Computed values

Crystal & Symmetry & Case & measured & Functional & Remark & Result \\
\hline
ZnNa₂SiO₄ & Pc & (001) in-plane biaxial strain of -1.2% & - & r²SCAN & - & effective mass of electrons 0.43 m0 \\
SnZrPb₂O₆ & P4mm & - & - & HSE06@PBE & - & calculated band gap 3.54 eV \\
CuHFCl & R3m & +2% biaxial strain in the (0001) plane & - & r²SCAN+D4 & - & calculated band gap 1.39 eV \\
AlSc₅N₆ & C2/m & (001) in-plane biaxial strain of -0.5% & - & PET-OMat-S (machine-learned potential) & - & cell volume per atom 11.0 Å³/atom \\
TaCrO₄ & I4₁md & (110) in-plane biaxial strain of +2.4% & - & GGA-PBEsol & - & cell volume per atom 10.9 Å³/atom \\
ZrCuSiAs-type MnLaAsO & - & pressurized to 4 GPa & MnLaAsO (ZrCuSiAs type, P4/nmm) at ambient pressure: band gap = 1.1 eV (approximate value), ordered moment = 3.34 μB (for Mn, neutron scattering) & HSE & - & calculated minimum vertical band gap 1.745 eV; maximum site-projected spin moment 4.065 Bohr magnetons \\
AgZr₃ & Pm3̄m & (001) in-plane biaxial strain of -1.5% & unstrained AgZr3 (P4/mmm): volume = 20.78 Å³/atom (diffraction) & EAM (force field) & - & cell volume per atom 21.7 Å³/atom \\
rhombohedral FeBiO₃ & R3c & pressurized to 2 GPa & - & PBEsol+U & - & calculated minimum vertical band gap 2.464 eV \\
Pb2HgSeTe2 & P-3m1 & - & - & GGA-PBE & - & lowest optical-branch frequency at the BZ center (negative for an imaginary mode) 21.04 cm⁻¹ \\
Co₃SrO₄ & Pm3̄m & - & - & GGA-PBE & - & cell volume per atom 11.8 Å³/atom \\
TiPBr & P-6m2 & - & - & vdW-DF2 & doubtful: the gap is so narrow that the bands may be crossed or inverted & calculated minimum vertical band gap 0.211 eV \\
cubic perovskite MoPbO₃ & Pm3̄m & pressurized to 4 GPa & - & PET-OMAD-S (machine-learned potential) & without LO-TO splitting & top zone-centre optical mode 594 cm⁻¹ \\
CdKF₃ & Pm3̄m & same cell size and shape as KZnF₃ & - & GGA-PBE & - & ⟨d_NN⟩ 2.237 Å; mean distance d_avg of the 6 nearest atoms from the Cd site 2.066 Å \\
Ag5Cl3Br2 & Immm & - & - & GGA-PBEsol & doubtful & harmonic mean of the directional hole effective masses 0.584 m0 \\
Al₄Te₂SeS & P3m1 & uniaxial [11̄00] strain of +2%, laterally clamped & - & PBE+D3(BJ) & - & ⟨d_NN⟩ 2.524 Å; d_min(Se–first shell) 2.496 Å; d_max from Se to its first coordination shell 2.510 Å \\
PdHf₂ & I4/mmm & same cell size and shape as Hf₂Au & - & GGA-PBEsol & - & N(E) within ~0.2 eV of E_F 0.770 states/eV per atom; ⟨v_F⟩ 3.859 10⁵ m/s; free-carrier plasma energy averaged over all directions 4.467 eV; basal-plane Drude plasma energy ħω_p 4.305 eV; ω_p ∥ c 4.775 eV; bulk resistivity × MFP, directional mean 11.97 10⁻¹⁶ Ω m² \\